DFT results

Calculations on YAgSn [P-6m2] with PET-OMAD-S (machine-learned potential) yield an energy of formation of -0.62 eV per atom.
With hybrid DFT (HSE06), we obtain for SrYGa4 [I-4m2] an energy of formation of -0.58 eV per atom.
Calculations on Sr2AgMg [Amm2] with rVV10 (remark: doubtful: it includes the strain energy of another functional's geometry) yield an energy of formation of -0.18 eV per atom.
Calculations on Ta10CoRh [I4/mmm] with hybrid DFT (HSE06) yield an energy of formation of -0.08 eV per atom.
Calculations on Ba2CuAu [R3m] with DFT (PBEsol) yield an energy of formation of -0.35 eV per atom.
With hybrid DFT (HSE06), we obtain for LiMnBr4 [I-4] an energy of formation of -1.15 eV per atom.
Calculations on MgLaNi2As2 [P-3m1] with r2SCAN+rVV10 yield an energy of formation of -0.88 eV per atom.
With DFT (LDA), we obtain for potassium hexaiodotellurate(IV) (K2TeI6) [Fm-3m] (remark: doubtful: it includes the strain energy of another functional's geometry) an energy of formation of -1.03 eV per atom.
With PET-MAD-S 1.6 (machine-learned potential), we obtain for In2Al2P3Sb [R3m] an energy of formation of -0.41 eV per atom.
With PBEsol+D3(BJ), we obtain for Hg2Be4S3Se3 [P3m1] (remark: doubtful: it includes the strain energy of another functional's geometry) an energy of formation of -0.61 eV per atom.
Calculations on Ti4GaPb [P-6m2] with LAK (remark: doubtful: it includes the strain energy of another functional's geometry) yield an energy of formation of -0.13 eV per atom.
Calculations on ScSbO3 [C2/m] with SevenNet-0+D3(BJ) (machine-learned potential) yield an energy of formation of -2.49 eV per atom.
Calculations on Cs2TeBr4I2 [I4/mmm] with hybrid DFT (HSE06) yield an energy of formation of -1.13 eV per atom.
With DFT (r2SCAN), we obtain for B4AsSb3 [R3m] an energy of formation of 0.26 eV per atom.
With LAK, we obtain for NaScSe2 [R-3m] an energy of formation of -1.77 eV per atom.
With DFT (PBEsol), we obtain for TiW2Mo2C5 [P3m1] an energy of formation of -0.23 eV per atom.
With PET-OMAD-S (machine-learned potential), we obtain for Ti5Ir [P4/mmm] an energy of formation of -0.31 eV per atom.
Calculations on Mn3Pt [Pm-3m] with RPA@PBEsol (remark: doubtful: it includes the strain energy of another functional's geometry) yield an energy of formation of -0.08 eV per atom.
Calculations on Ba2RhTaO6 [Fm-3m] with hybrid DFT (HSE06) yield an energy of formation of -2.59 eV per atom.
Calculations on cesium strontium trifluoride (CsSrF3) [R-3c] with DFT (PBEsol) yield an energy of formation of -3.43 eV per atom.
Calculations on ZnCd2Al3Bi3Se3 [Cm] with DFT (LDA) (remark: doubtful: it includes the strain energy of another functional's geometry) yield an energy of formation of -0.24 eV per atom.
With hybrid DFT (HSE06), we obtain for BaSr5SO3Te2 [Cm] an energy of formation of -2.25 eV per atom.
With r2SCAN+SOC, we obtain for Y4Hf3ZrBi4 [C2/m] (remark: doubtful: it includes the strain energy of another functional's geometry) an energy of formation of -0.57 eV per atom.
With DFT (PBEsol), we obtain for ordered AlAs0.4Sb0.6 [R3m] an energy of formation of -0.21 eV per atom.
With DFT (r2SCAN), we obtain for BeCd3Te4 [P-43m] an energy of formation of -0.51 eV per atom.
Experimentally, Ta3N5 (Cmcm) has a formation enthalpy of -849.8 kJ/mol (powder, high-temperature oxide melt drop solution calorimetry). Calculations on tritantalum pentanitride (Ta3N5) [Cmcm] with DFT (r2SCAN) yield an energy of formation of -1.27 eV per atom.
With hybrid DFT (HSE06), we obtain for Mg6AuAg [I4/mmm] an energy of formation of -0.21 eV per atom.
Measurements on CrB2 (P6/mmm) find a formation enthalpy of -30 kcal/mol (298 K). Calculations on chromium diboride (CrB2) [P63/mmc] with WC (remark: doubtful: it includes the strain energy of another functional's geometry) yield an energy of formation of -0.46 eV per atom.
Calculations on Sr2CuAgP2 [P-6m2] with PET-OMat-S (machine-learned potential) yield an energy of formation of -0.77 eV per atom.
Calculations on LiTl2AlF6 [Fm-3m] with hybrid DFT (HSE06) yield an energy of formation of -2.82 eV per atom.
Calculations on ordered Na0.5K0.5F [R-3m] with SCAN+rVV10 yield an energy of formation of -2.96 eV per atom.
With DFT (r2SCAN), we obtain for CaAg2S2 [P-3m1] an energy of formation of -1.05 eV per atom.